Computed values

We ran MS-PBEl on Sr2CoPd3Al4 (No. 115) and found that its net magnetic moment is 0.08 μB/atom. When TaCoTe5 (No. 63) is calculated with DFT-LDA, the calculated band gap is 0.00 eV. We ran hybrid DFT (HSE06) on Mo4CrW5Co2 (No. 12) and found that its density of states within about 0.4 eV of the Fermi level is 0.817 states/eV per atom. We ran GFN1-xTB (tight binding) on ramsdellite TiO2 (+1% biaxial strain in the (100) plane) and found that its energy relative to the unstrained cell is 1.397 meV/atom and its mean in-plane stress, positive in tension is 2.252 GPa. We ran DFT (r2SCAN) on Nb2PtAg3 (No. 25) and found that its formation energy is 0.02 eV/atom. When Y3C2 (No. 166) (+1.6% biaxial strain in the (11-20) plane) is calculated with DFT (r2SCAN), the lattice constant a is 3.671 Å, the lattice constant c is 28.65 Å, the density is 4.378 g/cm³, the mean distance to the nearest neighbour is 2.436 Å, the shortest distance from C to its first shell of neighbours is 2.387 Å and the longest distance from C to its first shell of neighbours is 2.680 Å. When TaC (No. 194) is calculated with rev-vdW-DF2, the volume is 13.0 Å³/atom. Experimentally, TaC (Fm-3m) has a volume of 11.04 Å³/atom (diffraction). We ran DFT (PBEsol) on Sn7SSe5Te (No. 160) (on the lattice of Ge7SSe5Te) and found that its calculated band gap is 0.00 eV. When Hf2Ir2Co2GaAl (No. 115) (-2.4% biaxial strain in the (001) plane) is calculated with DFT (r2SCAN) (remark: doubtful), the net magnetic moment is 0.25 μB/atom. When WMnPd4 (No. 123) is calculated with PET-OMat-S (machine-learned potential) (remark: not the ground state), the lowest optical phonon at the zone centre (negative if imaginary) is 65.46 cm⁻¹. When Au2SbSe (No. 166) is calculated with hybrid DFT (HSE06), the density of states within about 0.2 eV of the Fermi level is 0.354 states/eV per atom and the mean Fermi velocity is 8.786 10⁵ m/s. We ran DFT (PBEsol) on CaIrO3-type MgGeO3 and found that its bulk modulus is 181 GPa. As measured, MgGeO3 (R-3) has a bulk modulus of 180 GPa (single crystal, high-pressure single-crystal X-ray diffraction). When Ag2SiS2Se (No. 44) is calculated with DFT (r2SCAN), the hole mass (harmonic mean over directions) is 1.237 m_e. We ran DFT (PBEsol) on MgZnSSe (No. 186) and found that its onset of strong absorption (10 per μm) is 3.191 eV, its reflectance at 589 nm is 22.01 %, its refractive index at 589 nm is 2.757, its extinction coefficient at 589 nm is 0.159, its refractive index at 193 nm is 2.144 and its extinction coefficient at 193 nm is 2.062. We ran DFT (PBEsol) on Fe3GaN (Cmcm) (+1.5% biaxial strain in the (001) plane) and found that its net magnetic moment is 0.89 μB/atom. We ran DFT (r2SCAN) on AgCu2PSe4 (No. 121) and found that its volume is 21.7 Å³/atom. When MgHgTe2 (No. 38) is calculated with hybrid DFT (HSE06), the density is 5.773 g/cm³, the mean distance to the nearest neighbour is 2.809 Å, the lattice constant a is 9.208 Å, the lattice constant b is 9.209 Å and the lattice constant c is 13.03 Å. When RbCrSnSe4 (No. 1) (P1 order with 67% unlike pairs) is calculated with DFT (r2SCAN), the largest spin moment on one atom is 3.129 μB and the energy relative to the Pm order is 1.510 meV/atom. We ran SevenNet-0 (machine-learned potential) on Cd5CrNi2O8 (P4/mmm) and found that its elastic constant C44 is 41.83 GPa, its Poisson's ratio (Hill average) is 0.367, its longitudinal speed of sound in a polycrystal is 5.292 km/s, its transverse speed of sound in a polycrystal is 2.422 km/s and its elastic Debye temperature is 350.7 K. We ran DFT (r2SCAN) on Sc2Ti2WAl3 (No. 119) and found that its formation energy is -0.33 eV/atom. When NiAs-type MgTe (-1% uniaxial strain along [1-100]) is calculated with hybrid DFT (HSE06), the calculated band gap is 1.49 eV. Experimentally, unstrained MgTe (F-43m) has a band gap of 3.5 eV (quoted in the Experimental column of Table 1). When ZrPt3Ge4 (No. 6) (on the lattice of ZrNi3Ge4) is calculated with DFT (r2SCAN), the density of states within about 0.2 eV of the Fermi level is 0.360 states/eV per atom. When Mg4Zn3O7 (No. 166) (-1% biaxial strain in the (0001) plane) is calculated with MACE-MPA-0+D3(BJ) (machine-learned potential), the energy relative to the unstrained cell is 2.158 meV/atom and the mean in-plane stress, positive in tension is -3.642 GPa. We ran DFT (r2SCAN) on InPbSb (No. 186) (+1.5% biaxial strain in the (0001) plane) and found that its lattice constant a is 4.467 Å, its lattice constant c is 11.24 Å, its density is 7.584 g/cm³, its mean distance to the nearest neighbour is 3.091 Å, its shortest distance from Sb to its first shell of neighbours is 3.053 Å and its longest distance from Sb to its first shell of neighbours is 3.167 Å. When PtPd7 (Cmmm) (+1.5% uniaxial strain along [001]) is calculated with EAM (force field), the volume is 14.7 Å³/atom. We ran DFT (r2SCAN) on Fr3HI2 (No. 164) and found that its elastic constant C33 is 12.67 GPa, its elastic constant C44 is 7.68 GPa, its Poisson's ratio (Hill average) is 0.293, its longitudinal speed of sound in a polycrystal is 1.663 km/s, its transverse speed of sound in a polycrystal is 0.900 km/s and its elastic Debye temperature is 79.72 K. We ran DFT (PBEsol) on Al3VO7 (R3m) (remark: doubtful) and found that its mean electron effective mass is 5.36 m_e. When Mn2Ta5 (No. 139) is calculated with MACE-MPA-0 (machine-learned potential), the elastic constant C44 is 33.71 GPa, the Poisson's ratio (Hill average) is 0.399, the longitudinal speed of sound in a polycrystal is 4.188 km/s, the transverse speed of sound in a polycrystal is 1.714 km/s and the elastic Debye temperature is 227.8 K. When MgAc2O4 (I4/mmm) is calculated with DFT (r2SCAN), the volume is 14.7 Å³/atom. When CuO (Cmce) is calculated with DFT (r2SCAN), the lattice constant a is 3.892 Å, the lattice constant b is 5.406 Å, the lattice constant c is 7.819 Å, the density is 6.424 g/cm³, the mean distance to the nearest neighbour is 1.957 Å and the shortest distance from O to its first shell of neighbours is 1.957 Å. Measurements on CuO (tenorite, C2/c) find a density of 6.4 g/cm³. When Ti2Fe2Ir2SnAl (No. 115) (-3% uniaxial strain along [110]) is calculated with DFT (r2SCAN), the density of states within about 0.2 eV of the Fermi level is 0.246 states/eV per atom, the spin polarisation near the Fermi level is 72.08 %, the largest spin moment on one atom is 0.932 μB and the uniaxial stress, positive in tension is -7.028 GPa. When LaYO3 (P-6m2) (-1.6% biaxial strain in the (0001) plane) is calculated with MACE-MPA-0+D3(BJ) (machine-learned potential), the energy relative to the unstrained cell is 7.206 meV/atom and the mean in-plane stress, positive in tension is -3.564 GPa.